{"formula": "tetragonal rutile vanadium(IV) oxide", "measured": "VO2 (monoclinic M1, P21/c): bulk modulus 194 GPa (single crystal, 300 K, single-crystal XRD equation of state)", "xc": "PBE", "bulk elastic modulus [GPa]": 226}
{"formula": "SiF4", "sg": "I-43m", "measured": "density 2.18 g/cm³", "xc": "r2SCAN+rVV10", "ρ_calc [g/cm^3]": 2.40, "energy above the convex hull of competing phases [meV/atom]": -3327, "E_coh [eV per atom]": 5.07}
{"formula": "B2 YbIr", "xc": "PBE", "bulk elastic modulus [GPa]": 117}
{"formula": "TlPbPS4", "sg": "Pnma", "measured": "density 5.405 g/cm³ (orthorhombic, X-ray density)", "xc": "r2SCAN+rVV10", "ρ_calc [g/cm^3]": 5.42, "energy above the convex hull of competing phases [meV/atom]": -24, "E_coh [eV per atom]": 3.60}
{"formula": "Ca4FeO5", "sg": "R-3m", "xc": "a learned potential, at 300 K with vibrations, on a structure that the potential relaxed and DFT didn't", "vibrationally corrected equilibrium volume at 300 K (machine learning interatomic potential) [A^3/atom]": 13.03}
{"formula": "potassium iodoplatinate", "sg": "R-3", "measured": "K2PtI6 (P4/mnc): band gap 1.36 eV (powder)", "xc": "HSE06", "calculated band gap [eV]": 1.44}
{"formula": "YBC3", "sg": "Pbam", "xc": "PBE", "enthalpy of formation [eV per atom]": -0.24}
{"formula": "Ta3Ni3BeB2", "sg": "P-62m", "xc": "r2SCAN", "enthalpy of formation [eV per atom]": -0.55}
{"formula": "CrV2O3", "sg": "P4/mmm", "xc": "PBE", "bulk elastic modulus [GPa]": 244}
{"formula": "RbBaAgC4", "sg": "I4mm", "xc": "DD-RSH-CAM with spin-orbit coupling", "calculated band gap [eV]": 4.70}
{"formula": "BaGa2Ge2", "sg": "Cmcm", "xc": "r2SCAN", "enthalpy of formation [eV per atom]": -0.47}
{"formula": "strontium chromate(VI)", "sg": "I4_1/amd", "measured": "SrCrO4 (P21/c): density 3.9 g/cm³", "xc": "PBE", "ρ_calc [g/cm^3]": 3.53, "energy above the convex hull of competing phases [meV/atom]": -182, "E_coh [eV per atom]": 5.47}
{"formula": "needle-like strontium hafnium selenide", "sg": "Pnma", "xc": "HSE06", "calculated band gap [eV]": 0.88}
{"formula": "Ta2CoC2", "sg": "Immm", "xc": "r2SCAN", "magnetic moment per atom [μ_B/atom]": 0.05}
{"formula": "LiBiSe2", "sg": "P-3m1", "xc": "HSEsol", "calculated E_g (direct) [eV]": 1.57, "ρ_calc [g/cm^3]": 6.60, "energy above the convex hull of competing phases [meV/atom]": 27}
{"formula": "CsMn(CN)3", "sg": "I4/mmm", "xc": "r2SCAN+rVV10", "calculated band gap [eV]": 0.86}
{"formula": "YPd2Sn", "sg": "Fm-3m", "xc": "PBE", "ρ_calc [g/cm^3]": 8.88, "energy above the convex hull of competing phases [meV/atom]": 16, "E_coh [eV per atom]": 4.56, "DOS at the Fermi level [per eV per atom]": 0.50}
{"formula": "Li4FeO5", "sg": "I4/m", "xc": "r2SCAN+U", "maximum on-site magnetic moment [μ_B]": 3.01, "magnetization [T]": 0.28}
{"formula": "Na2RaSiO4", "sg": "I-42m", "xc": "r2SCAN", "calculated E_g (direct) [eV]": 4.28}
{"formula": "Fe2BTe4O12", "sg": "I2_12_12_1", "xc": "r2SCAN+U", "enthalpy of formation [eV per atom]": -1.41}
{"formula": "GdPdZn", "sg": "P-62m", "xc": "r2SCAN", "ρ_calc [g/cm^3]": 9.18, "energy above the convex hull of competing phases [meV/atom]": 8, "E_coh [eV per atom]": 3.91, "DOS at the Fermi level [per eV per atom]": 0.63}
{"formula": "trigonal barium silicide", "sg": "P-3m1", "measured": "density 4.26 g/cm³ (high-pressure form, EuGe2 type)", "xc": "r2SCAN", "ρ_calc [g/cm^3]": 4.20, "energy above the convex hull of competing phases [meV/atom]": 31, "E_coh [eV per atom]": 4.22, "DOS at the Fermi level [per eV per atom]": 0.28}
{"formula": "Co2PdNb4Se12", "sg": "C2/m", "xc": "r2SCAN+rVV10", "ρ_calc [g/cm^3]": 6.32, "energy above the convex hull of competing phases [meV/atom]": -11, "E_coh [eV per atom]": 4.69, "DOS at the Fermi level [per eV per atom]": 0.10}
{"formula": "NaH2PO4", "sg": "Fdd2", "measured": "NaH2PO4 (P21/c): formation enthalpy -1536.8 kJ/mol (298 K)", "xc": "r2SCAN+rVV10", "enthalpy of formation [eV per atom]": -1.95}